First-principles data

## chalcopyrite AgInSe2 in I-42d
HSE06 results
theoretical largest eigenvalue gap in the neighborhood of the Fermi level: 0.807 eV
theoretical electronic gap between occupied and empty levels: 0.807 eV
measured: band gap 1.22 eV (chalcopyrite, 300 K, optical absorption)

## lead metastannate in R3c
HSE06@PBE results
theoretical largest eigenvalue gap in the neighborhood of the Fermi level: 2.771 eV
theoretical electronic gap between occupied and empty levels: 2.771 eV
measured: PbSnO3 (Fd-3m): band gap 2.8 eV (powder, UV-vis diffuse reflectance)

## wurtzite AlN in P63mc, C substituting for N, under +0.75% of biaxial strain in the (0001) plane, 1 in 18
HSE06@PBE results
theoretical largest eigenvalue gap in the neighborhood of the Fermi level: 3.523 eV
theoretical electronic gap between occupied and empty levels: 1.310 eV
highest spin magnetic moment among all atomic sites: 0.175 Bohr magnetons
measured: undoped AlN (wurtzite, P63mc): band gap 6.2 eV (300 K, direct)

## Na2LiN3O6 in Cm, neutral Na vacancy, 24-atom cell
r2SCAN results
theoretical largest eigenvalue gap in the neighborhood of the Fermi level: 1.516 eV
theoretical electronic gap between occupied and empty levels: 0.360 eV

## NaInOS in Pmm2, neutral In(Na) center, supercell of 32 atoms
HSE06@PBE results
theoretical largest eigenvalue gap in the neighborhood of the Fermi level: 1.052 eV
theoretical electronic gap between occupied and empty levels: 1.052 eV

## Al₂AsSb in R3m
PBEsol0 results
theoretical largest eigenvalue gap in the neighborhood of the Fermi level: 1.809 eV
theoretical electronic gap between occupied and empty levels: 1.809 eV

## SiC in P3m1, Sb substituting for Si (site 2 of 5), 1 in 20
LDA results
theoretical largest eigenvalue gap in the neighborhood of the Fermi level: 1.771 eV
theoretical electronic gap between occupied and empty levels: 0.000 eV
measured: undoped SiC (α (hexagonal), P63mc): band gap 3.1 eV

## GaAl4Sb5 in Cm, Cd substituting for Al (site 1 of 2), 1 in 12
PBE results
theoretical largest eigenvalue gap in the neighborhood of the Fermi level: 0.887 eV
theoretical electronic gap between occupied and empty levels: 0.000 eV
measured: Al0.8Ga0.2Sb (alloy, F-43m): band gap 1.49 eV (300 K, cast ingot, p-type 8.6e17 to 2.8e18 cm-3, optical)

## Mg₂Zn₃O₅ in Imm2, N(O) center (next to 3 Mg and 1 Zn), x_N = 10%
r2SCAN results
remark: doubtful
theoretical largest eigenvalue gap in the neighborhood of the Fermi level: 0.813 eV
measured: Zn0.6Mg0.4O (alloy, wurtzite, P63mc): optical gap 4.35 eV (film, 298 K, approximate, excitonic absorption edge, barrier layers, optical transmittance)

## Mo₂S₃Te in P3m1
r2SCAN+rVV10 results
theoretical largest eigenvalue gap in the neighborhood of the Fermi level: 0.266 eV
theoretical electronic gap between occupied and empty levels: 0.266 eV

## scandium aluminate in R32
PBEsol results
theoretical largest eigenvalue gap in the neighborhood of the Fermi level: 4.359 eV
theoretical electronic gap between occupied and empty levels: 4.359 eV

## In₃P₂As in P3m1, neutral P(As) center, supercell of 24 atoms
HSE06@PBE results
theoretical largest eigenvalue gap in the neighborhood of the Fermi level: 0.962 eV
theoretical electronic gap between occupied and empty levels: 0.962 eV

## K₄PtNiH₄ in P4/mmm
HSEsol results
theoretical largest eigenvalue gap in the neighborhood of the Fermi level: 0.620 eV
theoretical electronic gap between occupied and empty levels: 0.620 eV

## nordenskiöldine (CaB₂SnO₆), Ga(Sn) center, site fraction 1/4
PBE results
theoretical largest eigenvalue gap in the neighborhood of the Fermi level: 3.664 eV
theoretical electronic gap between occupied and empty levels: 0.000 eV

## YSc₅In₂N₈ in R3m
HSE03 results
theoretical largest eigenvalue gap in the neighborhood of the Fermi level: 1.497 eV
theoretical electronic gap between occupied and empty levels: 1.497 eV

## tetragonal scheelite BiVO4 in I41/a, Cl substituting for O, 6.25% Cl
PBEsol results
theoretical largest eigenvalue gap in the neighborhood of the Fermi level: 1.785 eV
theoretical electronic gap between occupied and empty levels: 0.142 eV

## Li₃LaCSe in Cm
vdW-DF-cx results
theoretical largest eigenvalue gap in the neighborhood of the Fermi level: 1.678 eV
theoretical electronic gap between occupied and empty levels: 1.678 eV

## In3GaSe2S2 in P3m1, Br substituting for S (site 2 of 2), 1 in 8
r2SCAN+rVV10 results
remark: doubtful: the moment doesn't fit the electron count, so bands are partly filled on this k-mesh
theoretical largest eigenvalue gap in the neighborhood of the Fermi level: 0.557 eV
theoretical electronic gap between occupied and empty levels: 0.000 eV

## Sn₃GeO₈ in Immm
HSE06 results
theoretical largest eigenvalue gap in the neighborhood of the Fermi level: 2.689 eV
theoretical electronic gap between occupied and empty levels: 2.689 eV

## NaPt₂Se₃ in P6₃mc
PBE0 results
theoretical largest eigenvalue gap in the neighborhood of the Fermi level: 2.396 eV
theoretical electronic gap between occupied and empty levels: 2.396 eV

## MgCdZnO₃ in P3m1
HSE06 results
theoretical largest eigenvalue gap in the neighborhood of the Fermi level: 1.950 eV
theoretical electronic gap between occupied and empty levels: 1.950 eV

## fluorite-type lead(II) fluoride, Cl(F) center, site fraction 1/16
HSE06@PBE results
theoretical largest eigenvalue gap in the neighborhood of the Fermi level: 5.300 eV
theoretical electronic gap between occupied and empty levels: 5.300 eV
measured: undoped PbF2 (CaF2 type, Fm-3m): band gap 5.0 eV (approximate)

## osmium sesquisilicide in Pbcn, P(Si) center (9-fold site), site fraction 1/24
r2SCAN results
theoretical largest eigenvalue gap in the neighborhood of the Fermi level: 0.592 eV
theoretical electronic gap between occupied and empty levels: 0.000 eV
measured: undoped Os2Si3 (Ru2Si3 type, orthorhombic, Pbcn): band gap 2.3 eV (300 K, direct)

## MgZn₃O₄ in Cm, Ga(Zn) center (site 1 of 3), (112̄0)-oriented, in-plane biaxial strain of -2.4%, 1 of 12 sites doped
PBE+U results
theoretical largest eigenvalue gap in the neighborhood of the Fermi level: 1.741 eV
theoretical electronic gap between occupied and empty levels: 0.000 eV
measured: Mg0.25Zn0.75O (alloy, wurtzite, P63mc): band gap 3.8 eV (film, 300 K, optical absorption)